Computed values

MgNi2Al [Fm-3m] by SG4 → V/N 12.6 A^3/atom
ZrNiGe half-Heusler by r2SCAN → V/N 16.7 A^3/atom
FeCo2AlC [P4/mmm] by r2SCAN → V/N 10.5 A^3/atom
Hf2MnRh [P4/mmm] by PBEsol → V/N 15.9 A^3/atom
zinc-blende gallium antimonide [F-43m] by PET-OMAD-S (machine-learned potential) → V/N 28.5 A^3/atom
Hf3TiC4 [Pmmm] by PET-OMAD-S (machine-learned potential) → V/N 11.7 A^3/atom
ordered Zr2In0.5Al0.5 [P-6m2] by r2SCAN+SOC → V/N 21.5 A^3/atom
K2PtO2 [Cmc21] by PBEsol → V/N 16.5 A^3/atom
ordered Ba2CuSb1.5P0.5 [Cm] by r2SCAN+rVV10 → V/N 32.5 A^3/atom
CuCoP [F-43m] by MACE-MPA-0 (machine-learned potential) → V/N 12.2 A^3/atom
BaFeO3 [Pm-3m], -0.75% isotropic strain within the (001) plane by HSE06 → V/N 12.1 A^3/atom [expt.: unstrained BaFeO3 (R3m): volume = 13.08 Å³/atom (293 K, diffraction)]
Sr2CaZr3N6 [C2/m] by PET-OMat-S (machine-learned potential) → V/N 14.3 A^3/atom
Ge7S5SeTe [R3m] by LDA → V/N 20.2 A^3/atom
GaSeF [P21/m] by r2SCAN+D3(BJ) → V/N 20.8 A^3/atom
zinc-blende magnesium selenide, under an applied pressure of 1.5 GPa by PBEsol → V/N 25.4 A^3/atom
Ag2CdSiS4 [Pmn21], +1.6% biaxial strain in the (010) plane by PET-OMAD-S+D3(BJ) (machine-learned potential) → V/N 21.0 A^3/atom